Calculated properties

DFT (PBEsol) run on orthorhombic Ta₂O₅ (Pmmn, no. 59) finished: E_form = -2.88 eV per atom; vs observed: Ta2O5 (β): formation enthalpy = -489 kcal/mol (powder, 298.15 K, combustion bomb calorimetry)
DFT (PBE) run on tetragonal Fe₂Co₃ (I4/mmm, no. 139), (001) surface, 14.2 Å thin film finished: magnetic moment = 2.13 μB/atom
DFT (PBE) run on thortveitite (Sc2Si2O7) (C2/m), (110) surface, 5.1 Å film finished: surface energy σ = 0.89 J/m^2
MACE-MPA-0 (machine-learned potential) run on trigonal Ni₂In₃ (P-3m1, no. 164) finished: V/N = 18.3 A^3/atom; vs observed: volume = 17.65 Å³/atom (diffraction)
DFT-LDA run on orthorhombic ordered LiBiSe₁.₅S₀.₅ (Imm2, no. 44), (100) surface, 14.0 Å thin film finished: VBM depth below vacuum = 5.05 eV
DFT-LDA run on trigonal ordered SnS₀.₈Se₁.₂ (P-3m1, no. 164), P_S (site 2 of 2), 8.33% P substitution (remark: doubtful) finished: net μ_spin per cell = 0.000 μ_B, maximum spin magnetic moment on a single atom = 0.000 μ_B
r2SCAN meta-GGA run on TlSe-type TlInSe₂, (101) surface, 10.4 Å thin film (remark: doubtful: it includes the strain energy of another functional's geometry) finished: surface energy σ = 0.47 J/m^2
DFT (PBEsol) run on hexagonal KMo₃S₃ (P6₃/m, no. 176), W_Mo, 1 in every 12 substituted finished: substitution energy = 0.47 eV
DFT-LDA run on orthorhombic CoNiSi₂ (Pmn2₁, no. 31), Zn_Ni, 12.5% Zn substitution finished: near-Fermi-level density of states (DOS, window half-width ≈ 0.4 eV) = 0.325 states/eV per atom
r2SCAN meta-GGA run on rhombohedral ordered GaP₀.₅As₀.₅ (R3m, no. 160), (11-20) surface, 3.9 Å thin film finished: VBM depth below vacuum = 5.59 eV
DFT (PBE) run on tetragonal RhPt (P4/mmm, no. 123), (110) surface, 7.7 Å thin film finished: work function φ = 5.43 eV
PBE0@PBE run on rhombohedral ordered Zn₀.₅Hg₀.₅S₀.₅Se₀.₅ (R3m, no. 160), (11-20) surface, 4.1 Å thin film finished: theoretical minimum vertical band gap = 3.387 eV
r2SCAN meta-GGA run on InN, V_N×, 36-atom supercell finished: theoretical largest energy gap near the Fermi level = 1.123 eV, theoretical highest occupied to lowest unoccupied eigenvalue gap = 0.000 eV; vs observed: undoped InN (wurtzite, P63mc): band gap = 0.7 eV (298 K, approximate)
DFT (PBEsol) run on rhombohedral RhCo (R-3m, no. 166), (11-20) surface, 3.9 Å thin film finished: work function φ = 4.41 eV
TPSS run on monoclinic ordered Ge₀.₂₅Si₀.₇₅ (P2₁/m, no. 11) finished: theoretical E_gap = 0.36 eV
r2SCAN meta-GGA run on monoclinic CuGaW₂O₈ (C2/c, no. 15) finished: harmonic average of the effective mass of holes over crystal directions = 2.511 m₀
MACE-MPA-0 (machine-learned potential) run on trigonal SrMg₂FeH₈ (P-3m1, no. 164), Liᵢ×, vs. pure elements, 36 atoms/cell finished: formation enthalpy = 0.27 eV
DFT (PBEsol) run on tetragonal Zr₃Ga₂ (P4/mbm, no. 127), (100) surface, 14.5 Å thin film finished: surface energy σ = 2.20 J/m^2
optB88-vdW run on kesterite Ag₂ZnSiSe₄, (100) surface, 12.0 Å thin film finished: electron affinity = 4.64 eV
HSE06 hybrid DFT run on MoS₂, P_S in a sheet, 7.14% P substitution (remark: doubtful) finished: electron affinity = 5.74 eV
DFT (PBE) run on In2Al8P5SbAs4 (Cm) finished: harmonic average of the effective mass of holes over crystal directions = 0.361 m₀, excess enthalpy over a mechanical mixture of Cm In₂Al₈P₅Sb₅ and Cm In₂Al₈P₅As₅ = 5.593 meV/atom
DFT-LDA run on orthorhombic SnO (Pmn2₁, no. 31), nanosheet, number of layers: 4 finished: cleaving energy = 0.39 J/m^2
SevenNet-l3i5 (machine-learned potential) run on tetragonal ordered Si₁.₅Ge₀.₅C (I-4m2, no. 119), (100) surface, 8.2 Å thin film finished: surface energy σ = 1.30 J/m^2
PBE+D3(BJ) run on Ta3S5Te (Cm) finished: V/N = 20.6 A^3/atom